Within TASK, orthorhombic ordered ScSBr0.5I0.5 (Pmm2) is found to have a calculated Eg (direct) of 2.701 eV. orthorhombic ordered Cd0.6Zn0.4S0.6Se0.4 (Imm2) was studied in HISS, where its calculated Eg (direct) equals 2.352 eV. Within HSEsol, the (11-20) surface of trigonal yttrium gallium nitride (YGaN2) (P3m1) (7.0 Å thick) is found to have a calculated Eg (direct) of 2.474 eV. The (11-20) surface of Ba2SnTe3 (P-3m1) (7.1 Å film) was studied in r2SCAN, where its calculated Eg (direct) equals 0.751 eV. rhombohedral calcium tin nitride (CaSnN2) (R-3m) was studied in PBEsol, where its calculated Eg (direct) equals 1.648 eV. In experiments on it, the band gap is 2.3 eV (UV-vis diffuse reflectance). Within r2SCAN, the (11-20) surface of ZnAlAsSe (R3m) (8.0 Å film) is found to have a calculated Eg (direct) of 2.477 eV. Within HSE06, the (11-20) surface of trigonal calcium bismuth oxide (CaBi2O6) (P-31m) (5.5 Å thick) is found to have a calculated Eg (direct) of 2.472 eV. Within HISS, the (0001) surface of BiF3 (P-3c1) (3.6 Å film) is found to have a calculated Eg (direct) of 5.743 eV. Within HISS, monoclinic ordered GeS0.5Te0.5 (P21/m) is found to have a calculated Eg (direct) of 1.301 eV. Within PBEsol, the (010) surface of Mg2Zn3SSe4 (Cm) (4.0 Å film) is found to have a calculated Eg (direct) of 2.752 eV. The (110) surface of KHSeO3 (P-1) (10.0 Å film) was studied in HISS, where its calculated Eg (direct) equals 6.346 eV. Within HSE06, orthorhombic intermetallic SrMgSn(001) surface (Pnma) (8.7 Å thick) is found to have a calculated Eg (direct) of 0.504 eV. Within HSE06, the (010) surface of CsK2Br3 (Immm) (6.9 Å film) is found to have a calculated Eg (direct) of 5.370 eV. A 2D form of rhombohedral Po3Bi2 (R-3m) (number of layers: 1) was studied in HSEsol, where its calculated Eg (direct) equals 0.990 eV. Within HSE06, orthorhombic TiSi2C3 (Imm2) is found to have a calculated Eg (direct) of 1.879 eV. Within GW (G0W0@r2SCAN), Cd6SSe4Te (C2) is found to have a calculated Eg (direct) of 1.503 eV. A sheet of As2S2Se (P21/c) (2 layers) was studied in HSE06+D3, where its calculated Eg (direct) equals 2.628 eV and its mh* (harmonic average over directions) equals 1.681 m₀. tetragonal In2GaP2Sb (I-4m2) was studied in HISS, where its calculated Eg (direct) equals 1.086 eV. The (001) surface of monoclinic zirconium fluoride (ZrF4) (P21/c) (11.5 Å thick) was studied in HSE06, where its calculated Eg (direct) equals 7.083 eV. rhombohedral magnesium zirconium oxide (MgZrO3) (R-3) was studied in PBEsol, where its calculated Eg (direct) equals 4.593 eV. The (11-20) surface of Mg2CdHgTe4 (P3m1) (6.9 Å film) was studied in PBEsol, where its calculated Eg (direct) equals 1.855 eV. Within HISS+SOC, orthorhombic rubidium platinum sulfide (Rb2Pt3S4) (Fmmm) is found to have a calculated Eg (direct) of 3.077 eV. Within HSE06, the (100) surface of AgTlI2 (I4/mcm) (12.3 Å film) is found to have a calculated Eg (direct) of 2.337 eV. hexagonal FrPbCO3F(11-20) surface (P-6m2) (8.1 Å thick) was studied in PBEsol (remark: doubtful: the cell isn't fully relaxed), where its calculated Eg (direct) equals 3.356 eV. Within MS0, trigonal K2Pb2Ge2O7 (P-3) is found to have a calculated Eg (direct) of 3.548 eV. CsCNSe (Pnma) was studied in r2SCAN, where its calculated Eg (direct) equals 4.319 eV. Within HSEsol+SOC, the (11-20) surface of rhombohedral strontium nickel hydride (SrNiH6) (R-3m) (4.7 Å thick) is found to have a calculated Eg (direct) of 4.411 eV. The (11-20) surface of rhombohedral lead tin selenide (PbSnSe2) (R-3m) (4.3 Å thick) was studied in LDA, where its calculated Eg (direct) equals 1.214 eV. trigonal ordered Mg0.25Cd0.75Se0.75Te0.25(11-20) surface (P3m1) (6.5 Å thick) was studied in HSE06, where its calculated Eg (direct) equals 2.616 eV. triclinic ordered ReS0.5Te1.5 (P-1) was studied in mTASK, where its calculated Eg (direct) equals 1.119 eV. A 2D form of rhombohedral CdAt2 (R-3m) (2L) was studied in HSE06+D3, where its calculated Eg (direct) equals 2.564 eV and its mh* (harmonic average over directions) equals 0.585 m₀. A sheet of SrBiSe2F (P4/nmm) (1 layer) was studied in HISS, where its calculated Eg (direct) equals 1.205 eV and its mh* (harmonic average over directions) equals 0.088 m₀.